DFT results

crystal, space group, system, lab value, method, remark, result
In₂MgBa, Fm3̄m, -, -, PET-OMAD-S (machine-learned potential), -, incompressibility 35 GPa
Ga₄AuCuLa₆, I4/mmm, -, -, SOGGA, -, ΔEf -0.49 eV atom⁻¹
CdMgO₂, Pmmn, -, -, RPA@r²SCAN, -, energy relative to the R3̄m phase 7.81 meV atom⁻¹
GaCuBa, P6̄m2, -, -, SevenNet-l3i5 (machine-learned potential), doubtful: it relaxed to a cell whose proportions differ from the given one's by over 8%; without LO-TO splitting, top zone-centre optical mode 178 1/cm
PtZnScMg, P4mm, -, -, r2SCAN meta-GGA, doubtful, average vF 5.624 10⁵ m/s
GaTa₄SiN₂, P6̄m2, -, -, GGA-PBEsol, -, second-order elastic constant C33 367.5 GPa; second-order elastic constant C44 151.8 GPa; VRH Poisson's ratio 0.329; polycrystalline longitudinal sound velocity 5.251 km s⁻¹; transverse wave speed cT in a polycrystalline solid 2.653 km s⁻¹; Debye temperature derived from elastic moduli 374.1 K
AlBiO₃, Cm, -, -, HSE06+BSE, -, n_BSE(589 nm) 2.415
Ba2Lu2O5, Ima2, -, -, HSE06 hybrid DFT, -, calculated E_gap 3.88 eV
Hf₃CO₂, Immm, keeping the Hf₃CN₂ lattice, -, GGA-PBEsol, -, density of states within about 0.2 eV of the Fermi energy 0.326 states/eV per atom
NaHSe, C2, -, -, EV93, -, mean clamped-ion dielectric constant 2.684; polarization-averaged long-wavelength refractive index 1.638
PbSn₅S₂Se₂Te₂, Amm2, -, -, GGA-PBEsol, doubtful: the cell and its end members may not have kept one structure, "E_mix (ref. Pb₃SSeTe and Sn₃SSeTe, both I4mm) -5.471 meV atom⁻¹"
ScTiCu4GeAl, P4/mmm, -, -, PET-OMAD-S (machine-learned potential), -, arithmetic mean of the Voigt and Reuss shear moduli 34.34 GPa; aggregate Young's modulus Y (VRH) 93.91 GPa; second-order elastic constant C11 188.4 GPa; second-order elastic constant C12 64.72 GPa; second-order elastic constant C13 111.1 GPa; second-order elastic constant C33 121.3 GPa
Al₂BP₃, Imm2, (001) plane strained biaxially by +1.5%, -, DD-r²SCANH, -, "calculated direct gap Eg,dir 2.005 eV"
RhRuCaAs₂, I4̄m2, -, -, PET-MAD-S 1.6 (machine-learned potential), -, minimum optical phonon frequency ω_min at the Γ point (imaginary modes negative) 128.5 1/cm
rocksalt ZnO, Fm3̄m, -0.75% [001] uniaxial strain, "unstrained ZnO (P63mc): volume = 11.90 Å³/atom (293 K, diffraction)", r2SCAN meta-GGA, -, average volume per atom 9.8 Å^3/atom
Cu₄NiZr, F4̄3m, -, -, r²SCAN+rVV10, -, density of states within about 0.2 eV of the Fermi energy 0.405 states/eV per atom
Zn₂Sr₃P₄, C2/m, -, -, GGA-PBEsol, -, ΔEf -0.89 eV atom⁻¹
Co7Ga, Fm-3m, -, -, PET-OMat-S (machine-learned potential), without LO-TO splitting, top zone-centre optical mode 278 1/cm
LaYPtZn, Amm2, -, -, GGA-PBEsol, -, density of states within about 0.2 eV of the Fermi energy 0.923 states/eV per atom; average vF 2.908 10⁵ m/s; arithmetic mean of the Voigt and Reuss shear moduli 21.02 GPa; aggregate Young's modulus Y (VRH) 57.67 GPa; isotropically averaged Drude plasma energy 3.442 eV; orientation-averaged ρλ product 15.72 10⁻¹⁶ Ω m²
PtTe₅, Cmmm, -, -, rVV10, -, average volume per atom 31.1 Å^3/atom
AlTlZnSeTe₃, P1, -, -, GGA-PBEsol, -, minimum optical phonon frequency ω_min at the Γ point (imaginary modes negative) 47.49 1/cm
Cu₂YLaO₄, P3̄m1, -, -, HSE06 hybrid DFT, -, calculated E_gap 3.94 eV
ZnNiCoZr, F4̄3m, -0.5% [111] uniaxial strain, -, DFT-LDA, -, calculated E_gap 0.00 eV
InCuBe₂Te₄, I4̄2m, -, -, HSE06 hybrid DFT, -, average electron effective mass 0.33 m_0